Simulation summary

Task: estimate the B3LYP result for orthorhombic disilver chromate.
Answer: lattice constant a 10.453 Å, lattice constant b 7.061 Å and lattice constant c 5.740 Å
As measured, it has a = 10.065, b = 7.013, c = 5.538 Å (powder X-ray diffraction, on the paper's own axes).

Task: estimate the HSE06+D3 result for CdYb2S4 [#227].
Answer: lattice constant a 10.976 Å
In experiments on CdYb2S4 (Fd-3m), a = 11.04 Å (spinel).

Task: estimate the PBE+D3 result for orthorhombic silicon(IV) sulfide [#72].
Answer: lattice constant a 5.407 Å, lattice constant b 9.565 Å and lattice constant c 5.527 Å
In the lab, it shows a = 5.564 Å (structure determination, on the paper's own axes).

Q: What does BEEF-vdW give for Pd2MnSn [Fm-3m]?
A: The lattice constant a is 6.485 Å.
When it is measured, a = 6.383 Å (L2_1).

Task: estimate the r2SCAN-L result for hexagonal cupric selenide.
Answer: lattice constant a 4.011 Å and lattice constant c 17.434 Å
In experiments on CuSe (P63/mmc), a = 3.94, c = 17.26 Å (hexagonal).

Task: estimate the rVV10 result for Ga2Ru [#70].
Answer: lattice constant a 4.826 Å, lattice constant b 8.354 Å and lattice constant c 8.812 Å
When it is measured, a = 8.19, c = 8.712 Å (orthorhombic TiSi2 type, ceramic, powder XRD, on the paper's own axes).

Q: What does LDA give for caesium tin iodide [#62] (remark: it relaxed far from the starting structure)?
A: The lattice constant a is 8.756 Å, the lattice constant b is 12.075 Å and the lattice constant c is 8.019 Å.
In experiments on it, a = 10.35, b = 4.763, c = 17.684 Å (300 K, X-ray diffraction, on the paper's own axes).

Q: What does RPBE give for iridium?
A: The lattice constant a is 3.886 Å.
In the lab, it shows a = 3.84 Å.

Q: What does vdW-DF3-opt2 give for alpha-aluminum(III) oxide [#167]?
A: The lattice constant a is 4.787 Å and the lattice constant c is 13.042 Å.
Measurements on it find a = 4.759, c = 12.991 Å (trigonal, 300 K).

Q: What does HSE06+D3 give for diopside (calcium magnesium disilicate)?
A: The lattice constant a is 9.682 Å, the lattice constant b is 8.824 Å, the lattice constant c is 5.214 Å and the cell angle β is 105.76 degrees.
Measurements on it find a = 9.752, b = 8.926, c = 5.248 Å (powder XRD, on the paper's own axes).

Task: estimate the PBE result for LaPO4 [P21/c].
Answer: lattice constant a 6.540 Å, lattice constant b 7.158 Å, lattice constant c 8.334 Å and cell angle β 125.91 degrees
Experiment gives LaPO4 (P21/c) a = 6.839, b = 7.075, c = 6.508 Å (monazite, P21/n setting, powder XRD, on the paper's own axes).

Task: estimate the r²SCAN result for CdO [Fm-3m].
Answer: lattice constant a 4.708 Å
As measured, CdO (Fm-3m) has a = 4.695 Å (298 K).

Task: estimate the revTPSS result for cubic calcium zirconium trioxide [#221].
Answer: lattice constant a 4.124 Å
Experiment gives it a = 4.02 Å (diffraction).

Q: What does BEEF-vdW give for tetradymite-type Sb2Te2Se [#166]?
A: The lattice constant a is 4.281 Å and the lattice constant c is 31.862 Å.
Experiment gives it a = 4.178, c = 29.896 Å (rhombohedral tetradymite, 300 K, hexagonal setting, powder XRD).

Q: What does PBE give for galenobismutite (Bi2PbS4) (remark: it relaxed far from the starting structure)?
A: The lattice constant a is 12.403 Å, the lattice constant b is 4.065 Å and the lattice constant c is 14.918 Å.
Measurements on it find a = 11.742, b = 4.081, c = 14.522 Å (diffraction, on the paper's own axes).

Task: estimate the LDA result for δ-SnAu.
Answer: lattice constant a 4.292 Å and lattice constant c 5.504 Å
When it is measured, a = 4.322, c = 5.523 Å (hP4).

Q: What does HSEsol give for wolframite-type MnMoO4 [P2/c]?
A: The lattice constant a is 4.758 Å, the lattice constant b is 5.710 Å, the lattice constant c is 4.896 Å and the cell angle β is 90.63 degrees.

Task: estimate the SCAN result for monoclinic copper germanium sulphide.
Answer: lattice constant a 6.414 Å, lattice constant b 11.183 Å, lattice constant c 6.444 Å and cell angle β 109.11 degrees
Experiment gives it a = 5.3 Å (on the paper's own axes).

Task: estimate the HSE06+D3 result for Cs2Ba3P4O14 [#19].
Answer: lattice constant a 8.935 Å, lattice constant b 9.522 Å and lattice constant c 18.606 Å
Experiment gives it a = 9.017, b = 9.606, c = 18.689 Å (296 K, diffraction, on the paper's own axes).

Task: estimate the r²SCAN result for chalcopyrite AISe.
Answer: lattice constant a 6.148 Å and lattice constant c 11.875 Å
Experimentally, it has a = 6.102, c = 11.69 Å (chalcopyrite, 298 K).

Task: estimate the revTPSS result for GaTi2N [#194].
Answer: lattice constant a 2.985 Å and lattice constant c 13.256 Å
Experimentally, it has a = 3 Å.

Q: What does r2SCAN0 give for Ti2InC [P63/mmc]?
A: The lattice constant a is 3.108 Å and the lattice constant c is 14.075 Å.
Experimentally, it has a = 3.13, c = 14.06 Å (MAX phase).

Q: What does LAK give for corrosive sublimate [#62]?
A: The lattice constant a is 12.820 Å, the lattice constant b is 6.003 Å and the lattice constant c is 4.383 Å.
In experiments on HgCl2 (Pnma), a = 12.776, b = 5.986, c = 4.333 Å (on the paper's own axes).

Task: estimate the AM05 result for ScGdS3 [#62].
Answer: lattice constant a 7.011 Å, lattice constant b 9.414 Å and lattice constant c 6.325 Å
As measured, it has a = 7.036, b = 9.457, c = 6.383 Å (diffraction, on the paper's own axes).